Fe$_{2}$NiPd (Cmmm); PET-OMat-S (machine-learned potential); bulk modulus 160 GPa
K4NiP2S8 (P-1); HSE06 hybrid DFT; calculated smallest direct gap 3.079 eV
Hf2AuCu (P4/mmm); LAK (remark: doubtful: it includes the strain energy of another functional's geometry); formation energy -0.2 eV/atom
K$_{2}$PtSeS (C2/c); rev-vdW-DF2; volume 26 Å³/atom
Ni$_{3}$Sn$_{2}$Pb (R32); HSE06 hybrid DFT; density of states within about 0.4 eV of the Fermi level 0.393 states/eV per atom
Hf$_{2}$ZrIr$_{6}$Pt$_{3}$ (C2/m), (001) in-plane biaxial strain of -0.75%; PET-OMat-S (machine-learned potential); energy relative to the unstrained cell 3.233 meV/atom; mean in-plane stress, positive in tension -4.422 GPa
HfZrCoNi (Amm2), (001) in-plane biaxial strain of -1%; r2SCAN meta-GGA; density of states within about 0.2 eV of the Fermi level 0.766 states/eV per atom; mean Fermi velocity 3.020 10⁵ m/s; energy relative to the unstrained cell 1.621 meV/atom; mean in-plane stress, positive in tension -1.746 GPa
GeSi$_{4}$ (I-4m2), at p = 0.5 GPa; DFT (PBEsol) (remark: without LO-TO splitting); highest zone-center phonon frequency 496 cm-1
AlAu$_{2}$Cu$_{9}$ (P-3m1); BLYP; volume 14 Å³/atom
Mg2Sc2Zr (I4/mmm); DFT (PBEsol); volume 23 Å³/atom
LaCuO$_{2}$ (P6$_{3}$/mmc), (0001) in-plane biaxial strain of +1%; DFT (PBEsol); volume 18 Å³/atom; vs observed: unstrained LaCuO2 (R-3m): volume 18.10 Å³/atom (diffraction)
YCd2SbO6 (R3); DFT (PBEsol); formation energy -1.9 eV/atom
Ta$_{2}$WV (P4/mmm); LAK; formation energy 0.0 eV/atom
Cd$_{4}$SeTe$_{3}$ (Pm), (001) in-plane biaxial strain of -1.5%; HSE06 hybrid DFT; volume 33 Å³/atom
La3AlC (Pm-3m); r2SCAN meta-GGA; bulk modulus 58 GPa
NiPd$_{4}$Al$_{5}$ (P4/mmm); PET-OMat-S (machine-learned potential); volume 14 Å³/atom
PbTe (P63/mmc); LC-ωPBE+SOC; calculated band gap 3.1 eV; vs observed: PbTe (rock salt, Fm-3m): band gap 0.19 eV (4 K, earlier experiment)
Mg$_{3}$ZnO$_{4}$ (P-6m2); DFT (PBEsol); lowest optical phonon at the zone centre (negative if imaginary) 149.6 cm⁻¹; mean lattice thermal conductivity at 300 K 29.23 W/(m K); lattice thermal conductivity across the c axis at 300 K 26.08 W/(m K); lattice thermal conductivity along the c axis at 300 K 35.51 W/(m K); mean lattice thermal conductivity at 300 K with a single isotope of each element 30.39 W/(m K)
PtMnS$_{4}$ (P2/m); r2SCAN+rVV10 (remark: not the ground state); formation energy -0.7 eV/atom
CsRbAu$_{2}$O$_{4}$ (Amm2), at p = 2 GPa; SevenNet-0 (machine-learned potential) (remark: without LO-TO splitting); highest zone-center phonon frequency 553 cm-1
TiNbP$_{2}$ (P-3m1); MACE-MPA-0 (machine-learned potential); elastic constant C44 167.8 GPa; Poisson's ratio (Hill average) 0.250; longitudinal speed of sound in a polycrystal 7.691 km/s; transverse speed of sound in a polycrystal 4.443 km/s; elastic Debye temperature 589.4 K
WMoSSe$_{3}$ (P3m1); rVV10; calculated band gap 0.7 eV
SrCaZnGa (F-43m), on the lattice of SrCaMgGa; DFT (PBEsol); phonon-limited resistivity at 300 K 38 μΩ cm
Be$_{5}$Pd (F-43m); DFT-LDA; formation energy -0.3 eV/atom